Computed values

In2GaAlO6 (space group P-6m2), neutral O vacancy (next to 1 Ga and 3 In), 30-atom cell by DFT-HSE06 -> computed widest gap near the Fermi level 1.379 eV, computed gap between filled and empty levels 1.368 eV
GeBi2Te4, V_Ge^{0} in a sheet, with +1% equibiaxial in-plane strain applied to a 28-atom cell by DFT-PBE -> computed widest gap near the Fermi level 0.433 eV, computed gap between filled and empty levels 0.000 eV
In3GaSe3S (space group P3m1), Cd substituting for Ga, 1 in 4 by HSE03 -> computed widest gap near the Fermi level 0.651 eV, computed gap between filled and empty levels 0.000 eV
ordered KAgSi0.5Ge0.5O3 (space group C2, No. 5) by DFT-PBE -> computed widest gap near the Fermi level 1.311 eV, computed gap between filled and empty levels 1.311 eV
SnSSe (space group P3m1, No. 156), V_S^{0} (site 2 of 2), 24-atom host supercell by HSE06@PBE -> computed widest gap near the Fermi level 1.095 eV, computed gap between filled and empty levels 1.095 eV [experimental value: SnSSe (alloy, P-3m1): band gap = 1.59 eV (nanostructure, diffuse reflectance)]
ordered Sn0.25Si0.75C (space group R3m, No. 160), P_C (site 1 of 2), -0.5% biaxial strain in the (111) plane (indexed on the ordered cell), 1 in 16 by SCAN -> computed widest gap near the Fermi level 1.443 eV, computed gap between filled and empty levels 0.000 eV
Ga2AlSbAs2 (space group Imm2) by DFT-PBEsol -> computed widest gap near the Fermi level 0.387 eV, computed gap between filled and empty levels 0.387 eV
barium titanium oxide (space group Pm, No. 6), V_O^{0} (next to 1 Ti), 30-atom host supercell by DFT-HSE06 -> computed widest gap near the Fermi level 2.688 eV, computed gap between filled and empty levels 0.000 eV, net spin moment of the cell 1.996 μB, largest spin moment on one atom 0.291 μB [experimental value: BaTiO3 (perovskite): band gap = 3.2 eV (approximate, undoped)]
ordered MoSe1.25S0.75 (space group Cm, No. 8), V_S^{0} (site 3 of 3), 24-atom host supercell by DFT-r2SCAN -> computed widest gap near the Fermi level 0.304 eV, computed gap between filled and empty levels 0.304 eV
HfSSe (space group P3m1, No. 156), Se_S^{0}, 27-atom host supercell by optB86b-vdW -> computed widest gap near the Fermi level 0.479 eV, computed gap between filled and empty levels 0.479 eV
LaScNb2O8 (space group I-4, No. 82) by r2SCANh -> computed widest gap near the Fermi level 4.749 eV, computed gap between filled and empty levels 4.749 eV
ordered W0.5Mo0.5SSe (space group P-3m1, No. 164) by optB88-vdW -> computed widest gap near the Fermi level 0.301 eV, computed gap between filled and empty levels 0.301 eV [experimental value: W0.5Mo0.5SSe (alloy, P63/mmc): optical gap = 1.74 eV (nanostructure, UV-Vis absorbance)]
hafnium disulphide, Sb_S in a sheet, with 12.5% antimony by DFT-HSE06 (remark: doubtful: the moment doesn't fit the electron count, so bands are partly filled on this k-mesh) -> computed widest gap near the Fermi level 0.623 eV, computed gap between filled and empty levels 0.000 eV, net spin moment of the cell 0.556 μB, largest spin moment on one atom 0.175 μB
ordered Si1.5Ge1.5N4 (space group R3, No. 146), V_N^{0} (next to 2 Ge and 1 Si), 28-atom host supercell by DFT-PBEsol (remark: doubtful: the moment doesn't fit the electron count, so bands are partly filled on this k-mesh) -> computed widest gap near the Fermi level 0.964 eV, computed gap between filled and empty levels 0.000 eV
ordered Ga0.6Al0.4As (space group R3m, No. 160), Sn_As (site 2 of 5), with 6.67% tin by DFT-r2SCAN -> computed widest gap near the Fermi level 0.461 eV, computed gap between filled and empty levels 0.000 eV [experimental value: Ga0.6Al0.4As (alloy, F-43m): band gap = 1.92 eV (film, 296 K, band-edge photoluminescence peak energy, composition by AES)]
M'-yttrium tantalate, V_O^{0} (4-fold site), 24-atom host supercell by HSE06@PBE -> computed widest gap near the Fermi level 3.051 eV, computed gap between filled and empty levels 2.166 eV [experimental value: YTaO4 (P2/c): optical gap = 5.1 eV (at an unstated temperature, from absorption and luminescence, on a powder)]